Calculated properties

r2SCAN+rVV10 gives BiSr$_{2}$Ba$_{2}$SbTe (space group P2$_{1}$2$_{1}$2$_{1}$) a bulk modulus K of 31 GPa. r²SCAN predicts that SrNi5 (space group P6/mmm) has a bulk modulus K of 126 GPa. r2SCAN+U gives ferrous molybdate (space group C2/m) a bulk modulus K of 167 GPa. r2SCAN+U predicts that FeBi$_{2}$O$_{5}$ (space group P2$_{1}$) has a bulk modulus K of 51 GPa. GGA-PBEsol gives Mo$_{4}$FeS$_{8}$ (space group P3m1) a bulk modulus K of 48 GPa. r²SCAN predicts that AlGaZnAs$_{2}$S (space group P3m1) has a bulk modulus K of 74 GPa. r²SCAN gives Ta$_{3}$La$_{2}$NaO$_{11}$ (space group Pn$\bar{3}$) a bulk modulus K of 116 GPa. r2SCAN+U predicts that GaFe$_{3}$O$_{4}$F$_{4}$ (space group Pm) has a bulk modulus K of 150 GPa. r2SCAN+rVV10 predicts that Pa$_{2}$RbCsTe$_{6}$ (space group Fm$\bar{3}$m) has a bulk modulus K of 44 GPa. r2SCAN+rVV10 gives BiCs (space group P2$_{1}$2$_{1}$2$_{1}$) a bulk modulus K of 12 GPa. r2SCAN+rVV10 gives Bi2MgSnO8 (space group No. 44) a bulk modulus K of 156 GPa. r²SCAN predicts that GaRh$_{2}$B (space group P$\bar{3}$m1) has a bulk modulus K of 193 GPa. GGA-PBEsol gives dibismuth tritelluride (space group R$\bar{3}$m) a bulk modulus K of 34 GPa. In experiments on it, the bulk modulus is 32.5 GPa (alpha, rhombohedral tetradymite). r2SCAN+rVV10 predicts that SrLi$_{2}$F$_{4}$ (space group I$\bar{4}$) has a bulk modulus K of 60 GPa. r2SCAN+U gives AlMn$_{3}$O$_{6}$ (space group Ia$\bar{3}$) a bulk modulus K of 197 GPa. r²SCAN gives W$_{2}$BeN$_{4}$ (space group R3m) a bulk modulus K of 322 GPa. r²SCAN gives TeSeO$_{4}$ (space group Ima2) a bulk modulus K of 35 GPa. r2SCAN+rVV10 predicts that chalcopyrite CdSnAs2 (space group I-42d) has a bulk modulus K of 58 GPa. r²SCAN gives LaMgSi2 (space group P-3m1) a bulk modulus K of 65 GPa. r²SCAN gives Ti6Fe7Zn5 (space group P-3m1) a bulk modulus K of 131 GPa. r²SCAN gives Ga$_{3}$Mn$_{4}$Ge (space group P4/mmm) a bulk modulus K of 95 GPa. r2SCAN+rVV10 gives Cd2TeSe (space group I-42d) a bulk modulus K of 48 GPa. r2SCAN+U predicts that V10Si3O16 (space group R-3m) has a bulk modulus K of 187 GPa. r²SCAN gives Re$_{6}$W$_{2}$Zr$_{3}$Hf (space group Cm) a bulk modulus K of 258 GPa.